Simulation summary

Crystal & Space group & Case & Method & Remark & Result & lab value \\
\hline
CuAu-ordered CuInS$_2$ & P$\bar{4}$m2, no. 115 & - & PBEsol & without LO-TO splitting & ω$_{max}$(Γ) 304 cm⁻¹ & CuInS2 (I-42d): highest zone-centre phonon = 328 cm⁻¹ (infrared spectroscopy) \\
Ag3NbSe3Te & R3m & - & r2SCAN & - & ρ 5.314 g cm⁻³; average nearest-neighbor distance 2.556 Å; unit-cell edge length a 9.002 Å; cell parameter along the c axis 10.43 Å; avg. NN distance at the Ag site (6 neighbors) 2.815 Å & - \\
Y3Cu & P4/mmm & - & MS2 & - & theoretical VBM–CBM gap 0.00 eV & - \\
ScNiSn & F$\bar{4}$3m, no. 216 & - & rev-vdW-DF2 & - & min. optical phonon freq. at Γ (imag. as negative) 168.1 cm⁻¹ & - \\
WHfSi$_2$ & Imm2, no. 44 & - & r2SCAN & - & volume 16.1 A^3/atom & - \\
Bi4O7 & P-1 & +1.5% biaxial strain in the (100) plane & DD-r2SCANH & - & theoretical E$_g$ (direct) 2.783 eV & unstrained Bi4O7 (P-1): band gap = 1.89 eV (optical gap quoted from earlier work) \\
WCoPt & Imm2 & - & PET-OMat-S (machine-learned potential) & - & compression modulus 256 GPa & - \\
Sr$_2$ZnCd$_3$Sn$_2$Si$_2$ & C2, no. 5 & - & r2SCAN & - & ρ 5.901 g cm⁻³; average nearest-neighbor distance 2.814 Å; unit-cell edge length a 6.589 Å; lattice constant b 11.29 Å; cell parameter along the c axis 6.594 Å; lattice angle β of the conventional cell 90.06 deg & - \\
Cs$_2$AcLaSe$_4$ & P2/m, no. 10 & - & r2SCAN & doubtful & average electron effective mass 0.56 m₀ & - \\
wulfenite (PbMoO$_4$) & I4$_1$/a, no. 88 & - & HSE06 & - & theoretical VBM–CBM gap 3.74 eV & - \\
ZrPtCuAl & F$\bar{4}$3m, no. 216 & - & PBEsol & - & volume 15.7 A^3/atom & - \\
TiVAlN & P$\bar{6}$m2, no. 187 & lattice parameters set to TiTaAlN values & HSE06 & - & density of states N(E) averaged over approximately E$_F$ ± 0.2 eV 0.532 states/eV per atom & - \\